First-principles data

Crystal & Space group & Case & Theory & Mean atomic volume [Å³/atom] & experiment \\
\hline
YKO$_{2}$ & R$\bar{3}$m & - & PET-OMat-S (machine-learned potential) & 16 & - \\
B1 ScN & - & +0.75% biaxial strain in the (001) plane & r2SCAN & 12 & unstrained ScN (Fm-3m): volume = 11.46 Å³/atom (diffraction) \\
Heusler InAu$_{2}$Ti & - & - & LDA & 17 & volume = 17.38 Å³/atom (diffraction) \\
Mg3ZnO4 & I4/mmm & +3.6% biaxial strain in the (001) plane & PET-OMAD-S+D3(BJ) (machine-learned potential) & 10 & - \\
Mo & - & at 2.5 GPa & PBEsol & 15 & Mo (Im-3m) at ambient pressure: volume = 15.57 Å³/atom (diffraction) \\
monoclinic ZrO$_{2}$ & - & at 12 GPa & rigid-ion Morse (force field) & 11 & ZrO2 (P21/c) at ambient pressure: volume = 11.74 Å³/atom (diffraction) \\
Zn$_{2}$SeTe & P$\bar{4}$m2 & at 4 GPa & Stillinger-Weber (force field) & 24 & - \\
HfMoTi2N4 & I-4m2 & - & PBEsol & 10 & - \\
nickeline (NiAs) & P6$_{3}$/mmc & -1.5% uniaxial strain along [0001] & CHGNet 0.3.0 (machine-learned potential) & 14 & unstrained NiAs (P63/mmc): volume = 14.07 Å³/atom (diffraction) \\
Heusler AlPd$_{2}$Hf & Fm$\bar{3}$m & - & LDA & 16 & - \\
stishovite (SiO$_{2}$) & P4$_{2}$/mnm & at 7.5 GPa & PBE & 8 & SiO2 (P42/mnm) at ambient pressure: volume = 7.79 Å³/atom (diffraction) \\
wurtzite ZnSe & - & - & LAK & 24 & volume = 22.39 Å³/atom (diffraction) \\
B2 AlCo & - & +2% uniaxial strain along [001] & SevenNet-l3i5 (machine-learned potential) & 12 & - \\
B1 LaP & - & - & rev-vdW-DF2 & 28 & volume = 27.18 Å³/atom (diffraction) \\
Be & P6$_{3}$/mmc & at 3 GPa & PBEsol & 8 & Be (P63/mmc) at ambient pressure: volume = 8.11 Å³/atom (diffraction) \\
SrSi$_{2}$ & P6/mmm & - & r2SCAN & 23 & SrSi2 (P4132): volume = 23.26 Å³/atom (diffraction) \\